| Compound | Space group | Case | Functional | Result | experiment |
|---|---|---|---|---|---|
| B1 LiF | - | - | PBE | volume per atom 8 Å3/atom | volume = 8.17 Å³/atom (diffraction) |
| AlB2-type ZrB₂ | P6/mmm, #191 | at 7.5 GPa | r2SCAN | volume per atom 10 Å3/atom | ZrB2 (P6/mmm) at ambient pressure: volume = 10.18 Å³/atom (diffraction) |
| TlSe-type TlInS₂ | - | - | r2SCAN+rVV10 | computed smallest valence-to-conduction band gap at the same k-point 1.210 eV | TlInS2 (monoclinic layered, C2/c): smallest direct gap = 2.28 eV (300 K, optical measurements) |
| KTaO₃ | Pm3̄m, #221 | -2% (001) biaxial strain | PBE | volume per atom 12 Å3/atom | unstrained KTaO3 (Pm-3m): volume = 12.69 Å³/atom (298 K, diffraction) |
| ordered AlP₀.₅Sb₀.₅ | P4̄m2, #115 | under uniaxial strain of +0.75% in the [001] direction | PBEsol on HSE06 bands + spin-orbit coupling | average μh normal to the stress axis at 300 K 771.6 cm² V⁻¹ s⁻¹ | - |
| CaZn2N2 | P-3m1 | - | PET-MAD-S 1.6 (machine-learned potential) | directionally averaged lattice thermal conductivity κL at 300 K 10.01 W/m-K; in-plane (⊥ c) lattice thermal conductivity at 300 K 10.72 W/m-K; κL,c(300 K) 8.604 W/m-K; isotopically pure lattice thermal conductivity κ_pure at 300 K, averaged over x, y and z 10.32 W/m-K | - |
| LaLuS2 | P4/mmm | - | PBE | volume per atom 23 Å3/atom | - |
| Au₂Bi | Fd3̄m, #227 | at 2 GPa | PET-OMAD-S (machine-learned potential) | vL (polycrystal) 3.212 km s⁻¹; polycrystalline transverse sound velocity 1.316 km s⁻¹; Debye temperature from elastic constants 162.0 K | Au2Bi (cubic Laves phase, Fd-3m) at ambient pressure: Debye temperature = 153 K (single crystal, calorimetric, low-temperature heat capacity) |